DFT results

PdNiSi2 (Pmm2, orthorhombic), uniaxial strain ε = -2.25% along [001]
functional: DFT (PBE)
remark: doubtful
total energy per atom referenced to zero strain: 5.024 meV atom⁻¹
uniaxial stress (tension positive): -5.965 GPa

Sr2TiCrO6 (P4/mmm, tetragonal)
functional: DFT (PBE)
a: 3.890 angstrom
c-axis length: 7.807 angstrom
calculated density: 5.215 g/cm^3
mean nearest-neighbour distance: 2.097 angstrom
min. Cr–1NN distance: 1.924 angstrom
largest Cr–ligand distance in the first coordination shell: 1.945 angstrom

cubic perovskite caesium cadmium fluoride (Pm-3m, cubic), under biaxial strain of -2.4% in the (001) plane, other dimensions fixed
functional: DFT (LDA)
m_e*: 0.38 m_0

α-gallium sesquioxide, uniaxial strain ε = -1% along [0001]
functional: GFN1-xTB (tight binding)
volume per atom: 10 Å^3/atom
measured: unstrained Ga2O3 (C2/m): volume = 10.44 Å³/atom (273 K, diffraction)

TiVC2 (R-3m, rhombohedral)
functional: DFT (PBE)
electronic DOS in a window of about ±0.2 eV centered on the Fermi energy: 0.428 states/eV per atom
Fermi velocity averaged over the Fermi surface: 4.005 10⁵ m/s

CuCoNi2Al4 (Pmmm, orthorhombic)
functional: DFT (PBE)
electronic DOS in a window of about ±0.2 eV centered on the Fermi energy: 0.463 states/eV per atom

A15 V3Ir (Pm-3n, cubic)
functional: PET-MAD-S 1.6 (machine-learned potential)
lowest optical-branch frequency at the BZ center (negative for an imaginary mode): 138.0 1/cm

sodium lanthanum titanate (Pmm2, orthorhombic), at 10 gigapascals
functional: DFT (r2SCAN)
remark: doubtful
hole conductivity effective mass (directional harmonic mean): 1.172 m_0

WMo3S6Se2 (Pmm2, orthorhombic), sheared by +3.6% between the [100] and [001] axes
functional: r2SCAN+D3(BJ)
total energy per atom referenced to zero strain: 6.362 meV atom⁻¹
τ: 3.050 GPa

GaAlNAs (R3m, rhombohedral)
functional: DFT (PBEsol)
volume per atom: 16 Å^3/atom

ZnAsS (Pnma, orthorhombic)
functional: DFT (r2SCAN)
E_f: -0.4 eV per atom

PtNiSi (F-43m)
functional: DFT (PBEsol)
electronic DOS in a window of about ±0.2 eV centered on the Fermi energy: 0.602 states/eV per atom
Fermi velocity averaged over the Fermi surface: 6.723 10⁵ m/s

Cu2SSe (P3m1), -1.5% biaxial strain in the (0001) plane
functional: vdW-DF2
electronic DOS in a window of about ±0.4 eV centered on the Fermi energy: 0.299 states/eV per atom

beta-lithium alanate, uniaxial strain ε = +2% along [001]
functional: HSE06@PBE
calculated electronic band gap: 4.9 eV

InGa3P4 (R3m, rhombohedral), uniaxial strain ε = +1.2% along [1-100]
functional: DFT (PBE)
a: 4.003 angstrom
c-axis length: 38.96 angstrom
calculated density: 4.158 g/cm^3
mean nearest-neighbour distance: 2.402 angstrom
min. P–1NN distance: 2.373 angstrom
largest P–ligand distance in the first coordination shell: 2.570 angstrom

Cs2CuBiI6 (P4/mmm, tetragonal)
functional: PET-MAD-S 1.6 (machine-learned potential)
lowest optical-branch frequency at the BZ center (negative for an imaginary mode): -85.57 1/cm